Calculated properties

Crystal, Space group, Case, Method, Remark, Result, experimental value
Mn2Co21B6, Fm-3m, -, r2SCAN+rVV10, doubtful: it includes the strain energy of another functional's geometry, heat of formation -0.1 eV per atom, -
HfCoSi, Pnma, "Pd substituting for Co, 1 in 8", r2SCAN+rVV10, -, mean density of states in a window of roughly ±0.4 eV centred on EF 0.638 states/eV per atom, -
Mg3Bi2(0001) surface, R-3c, 14.3 Å slab, hybrid DFT (HSE06), doubtful: it includes the strain energy of another functional's geometry, surface energy γ 0.3 J/m^2, -
V2Ru3Ge2, R3m, "(11-20) surface, 10.4 Å film", hybrid DFT (HSE06), doubtful: it includes the strain energy of another functional's geometry, surface energy γ 2.5 J/m^2, -
WRu3Si2(110) surface, P4/mmm, 8.1 Å slab, hybrid DFT (HSE06), doubtful, workfunction 4.8 eV, -
V8Se3S, I4mm, -, rev-vdW-DF2, -, computed energy gap 0.0 eV, -
MnGa4, R-3m, "Mn-site Cu, 1 of 6 replaced", hybrid DFT (HSE06), -, mean density of states in a window of roughly ±0.4 eV centred on EF 0.280 states/eV per atom; near-EF spin polarization 15.69 %; total spin magnetic moment of the cell 3.259 μB; largest local spin magnetic moment μ_spin 2.856 μB, -
Y6RhZn, C2/m, "Zn-site Al, 1 of 4 replaced", vdW-DF-C09, doubtful: it includes the strain energy of another functional's geometry, ΔE_sub 0.1 eV, -
BaSi6, Cmcm, "In substituting for Si (site 2 of 3), 1 in 36", hybrid DFT (HSE06), -, mean density of states in a window of roughly ±0.4 eV centred on EF 0.233 states/eV per atom, -
WAg, Cmme, "(100) surface, 7.9 Å film", DFT (PBEsol), -, workfunction 4.1 eV, -
TaMoN, R3m, -, MACE-MPA-0 (machine-learned potential), -, V/N 13 Å³ per atom, TaMoN (P4/nmm): volume 12.34 Å³/atom (diffraction)
Ni3Ag3Sn2, R-3m, "(11-20) surface, 10.9 Å film", DFT (PBEsol), -, workfunction 4.6 eV, -
DyNiIn2, Cmcm, -, hybrid DFT (HSE06), -, mean density of states in a window of roughly ±0.2 eV centred on EF 0.361 states/eV per atom; near-EF spin polarization -11.13 %; largest local spin magnetic moment μ_spin 5.102 μB, -
Ta4FeP, P4/mcc, "Ta-site Nb, 1 of 16 replaced", DFT (r2SCAN), -, ΔE_sub 0.0 eV, -
Mg2Hg2Te3Se, Pm, -, LMBJ, -, electron band mass 0.16 m₀, -
LaYSbO2, I4mm, -, DFT (PBEsol), -, lowest zone-centre optic mode frequency (negative when imaginary) 73.28 cm-1, -
MgYSc4(101) surface, P4/mmm, 9.6 Å slab, HSE03, doubtful: it includes the strain energy of another functional's geometry, surface energy γ 1.1 J/m^2, -
CaMnF5, C2/c, "Mn-site Zn, 1 of 4 replaced", HISS, not the ground state; doubtful, computed widest gap in the density of states around EF 2.718 eV, -
ScTaO4, P2/m, "freestanding sheet, 3-layer", r2SCAN+D3(BJ), -, E_vac − E_VBM 8.3 eV, -
CrAlF6, R-3, -, DFT (PBEsol), -, heat of formation -3.1 eV per atom, -
ScIn3Al4N8, P3m1, "Al-site Cd (site 2 of 4), Cd doping level: 25%", DD-r2SCANH, -, computed widest gap in the density of states around EF 0.529 eV; computed HOMO-LUMO gap 0.000 eV, -
Mg2La3Pt2AuIn(010) surface, Amm2, 19.7 Å slab, HISS, -, workfunction 2.8 eV, -
VCr2Mn(110) surface, F-43m, 4.0 Å slab, SevenNet-l3i5 (machine-learned potential), -, surface energy γ 3.2 J/m^2, -
MgAg3Ga3, R-3m, -, DFT (r2SCAN), -, lattice parameter a 8.404 Å; unit cell dimension c 13.00 Å; density 6.979 g/cm3; mean nearest-neighbour distance 2.682 Å; minimum interatomic distance 2.659 Å, -